Calculated properties

crystal; symmetry; case; method; remark; result; observed
intermetallic Fe5Pt3Ni2; P4/mmm, no. 123; ε_biax = -4.5% in the (100) plane, all other strains zero; EAM (force field); -; "E_strained − E_unstrained 66.90 meV atom⁻¹; mean in-plane normal stress in the tension-positive convention -21.67 GPa"; -
intermetallic MoRhAl; Pmmm, no. 47; -; SevenNet-0 (machine-learned potential); -; bulk modulus B0 159 GPa; -
molybdenum iron nitride Mo3Fe3N; Fd-3m, no. 227; -; DFT-PBE; not the ground state; calculated E_gap 0.00 eV; -
HgMg2SeTe2; P3m1, no. 156; ε_biax = +2.4% in the (0001) plane, all other strains zero; DFT (LDA); -; calculated smallest direct gap 0.200 eV; -
tungsten niobium sulfide WNbS4; P-6m2, no. 187; at a pressure of 1.5 GPa; rev-vdW-DF2; -; electronic DOS in a window of about ±0.2 eV centered on the Fermi energy 0.429 states/eV per atom; -
intermetallic Ag3CuIn8; C222, no. 21; uniaxial strain ε = -2.4% along [100]; DFT (r2SCAN); -; average volume per atom 21.6 Å³/atom; -
B2CPd2Y; I4/mmm, no. 139; -; DFT-PBEsol; -; c-axis resistivity scaling figure of merit (ρ0λ) 9.694 10⁻¹⁶ Ω m²; -
ordered In0.6Al0.4Sb; R3m, no. 160; at a pressure of 1.5 GPa; DFT-PBE; -; calculated E_gap 0.20 eV; -
SbNbBi2Br2; P-6m2; -; MS2; doubtful: it includes the strain energy of another functional's geometry; E_f -0.04 eV/atom; -
zinc indium gallium oxide Zn2InGaO5; P63/mmc, no. 194; (0001) plane strained biaxially by +3%; DFT-PBEsol; -; (0001) out-of-plane strain -2.759 %; -
ordered HgS0.5Se0.5; Cm, no. 8; -; PET-OMAD-S (machine-learned potential); -; bulk modulus B0 53 GPa; -
Cu2InGaO4; P2/m; -3% uniaxial strain along [100], other dimensions held; DFT (LDA); without LO-TO splitting; highest optical phonon frequency at Γ 729 cm^-1; -
zinc-blende AlSb; -; -; DFT (LDA); -; average volume per atom 28.4 Å³/atom; volume = 28.86 Å³/atom (diffraction)
Mg3N2O8; P21/c, no. 14; uniaxial strain ε = +1% along [001]; DFT-PBE; -; average electron effective mass 0.51 m₀; -
titanium hafnium niobium silicide Ti3Hf2Nb3Si8; Pmm2, no. 25; -; PET-OMat-S (machine-learned potential); -; E_f -0.43 eV/atom; -
BC8 Ge; -; -; DFT (r2SCAN); -; "electronic DOS in a window of about ±0.2 eV centered on the Fermi energy 0.113 states/eV per atom; ΔE relative to the 2H diamond structure 145.0 meV atom⁻¹"; -
Mg2AsI; R3m; at 2 GPa; HSE06@PBE; -; calculated E_gap 1.60 eV; -
half-Heusler TiCoSb; F-43m; +2.4% uniaxial strain along [110], other dimensions held; DFT-PBEsol; without LO-TO splitting; highest optical phonon frequency at Γ 256 cm^-1; unstrained TiCoSb (half-Heusler, F-43m): highest zone-centre phonon = 264 cm⁻¹ (300 K, Raman spectroscopy)
lead cadmium sulfide PbCdS2; P3m1, no. 156; at a pressure of 2 GPa; DFT-PBE; -; average volume per atom 29.3 Å³/atom; -
niobium oxide Nb2O5; I4/mmm, no. 139; -; DFT-PBE; doubtful: it includes the strain energy of another functional's geometry; E_f -2.59 eV/atom; Nb2O5 (phase not stated): formation enthalpy = -463.2 kcal/mol (298 K)
potassium lanthanum zirconium oxide KLaZr2O6; Fm-3m, no. 225; -; DFT (r2SCAN); -; "Poisson's ratio (Voigt–Reuss–Hill average) 0.270; polycrystalline longitudinal sound velocity 7.447 km/s; speed of sound (shear waves, polycrystal) 4.180 km/s; elastic-constant Debye temperature TD 572.2 K"; -
intermetallic Co2Cu3Al; Fd-3m, no. 227; -; DFT-PBE; -; maximum local spin moment 0.740 μ_B; -
N2OTi2; Cmc21, no. 36; applied [100]–[001] shear of +1.2%; mBJ; -; average electron effective mass 1.08 m₀; -
O5STi; Pnma, no. 62; (100) plane strained biaxially by -1.6%; DFT-PBE; -; average volume per atom 13.8 Å³/atom; unstrained O5STi (Pnma): volume = 12.95 Å³/atom (298 K, diffraction)